First-principles data

At the SCAN level, RuWHfC [P-6m2, #187] shows a volume of 13.5 Å³/atom.
According to LDA, Ca3CdO4 [Pmmm] has a volume of 12.9 Å³/atom.
In experiments on NbV (alloy, Im-3m), the bulk modulus is 153.8 GPa (from elastic constants measured by in-situ neutron diffraction). At the PBEsol level, NbV [P4/nmm, #129] shows a bulk modulus of 185 GPa.
At the PBEsol level, Ni2ZrSi2 [I4/mmm, #139] (+0.75% uniaxial strain along [001]) shows a resistivity times mean free path, ρλ (along c) of 7.265 10⁻¹⁶ Ω m², an energy relative to the unstrained cell of 0.459 meV/atom and a uniaxial stress, positive in tension of 1.322 GPa.
According to PBEsol, SnZrS4 [I-4, #82] has a volume of 28.0 Å³/atom.
At the LDA level, SnInAu [Pmn21, #31] shows a formation energy of -0.16 eV/atom.
According to LDA, Li2BaTe2 [I4/mmm, #139] has a formation energy of -1.33 eV/atom.
Experimentally, BeTe (F-43m) at ambient pressure has a smallest direct gap of 4.1 eV (298 K). According to DD-r2SCANH, wurtzite BeTe (at 1 GPa) has a calculated smallest direct gap of 3.902 eV.
According to r²SCAN, ScPO4 [Cmmm, #65] (remark: without LO-TO splitting) has a highest zone-center phonon frequency of 882 cm-1.
At the MACE-MPA-0 (machine-learned potential) level, ordered PbSnSe0.5Te1.5 [R-3m, #166] shows a volume of 32.7 Å³/atom.
Experiment gives Sr3N2 (phase not stated) a formation enthalpy of -93.4 kcal/mol, or -0.81 eV/atom (298 K). At the r2SCAN+D4 level, Sr3N2 [C2/m, #12] shows a formation energy of -0.67 eV/atom.
At the LDA level, NbPd [Pmma] shows a density of states within about 0.2 eV of the Fermi level of 0.897 states/eV per atom and a mean Fermi velocity of 3.903 10⁵ m/s.
According to optB88-vdW, SnFe5 [P-3m1, #164] has a calculated band gap of 0.00 eV.
According to r2SCAN-L, BiPdOs [F-43m, #216] has a formation energy of 0.76 eV/atom.
At the HSE06 level, MoN [P-62m] shows a density of states within about 0.2 eV of the Fermi level of 0.607 states/eV per atom.
At the LDA (VWN) level, YLaAg2Se4 [P2/m, #10] shows a calculated smallest direct gap of 1.700 eV.
At the HSE06 level, MoTiN [P4/nmm, #129] shows a density of states within about 0.2 eV of the Fermi level of 0.381 states/eV per atom, a shear modulus (Hill average) of 151.1 GPa, a Young's modulus (Hill average) of 383.4 GPa, an elastic constant C11 of 501.7 GPa, an elastic constant C12 of 88.91 GPa and an elastic constant C13 of 200.9 GPa.
According to r²SCAN, InCdNO [Pmc21, #26] has a lowest optical phonon at the zone centre (negative if imaginary) of 60.58 cm⁻¹.
At the rSCAN level, TaSi3Ge4 [R3m] shows a calculated band gap of 0.00 eV.
In experiments on SiSe2 (phase not stated), the band gap is 2.4 eV. At the LDA+SOC level, SiSe2 [Pa-3, #205] shows a calculated band gap of 0.00 eV.
At the r²SCAN level, CoSi2 [Cmce, #64] shows an electron-phonon coupling constant λ of 0.164 and an electrons' mean free path at 300 K of 20.16 nm.
At the PET-OMAD-S (machine-learned potential) level, Hf2WAl3 [R-3m] shows a shear modulus (Hill average) of 84.29 GPa, a Young's modulus (Hill average) of 210.8 GPa, an elastic constant C11 of 243.4 GPa, an elastic constant C12 of 85.97 GPa, an elastic constant C13 of 87.55 GPa and an elastic constant C33 of 256.8 GPa.
According to PET-MAD-S 1.6 (machine-learned potential), TaBiO4 [I41/a, #88] has a lowest optical phonon at the zone centre (negative if imaginary) of 56.05 cm⁻¹.
According to PBEsol, VTi2Si2Ge [Cmmm, #65] has a volume of 14.0 Å³/atom.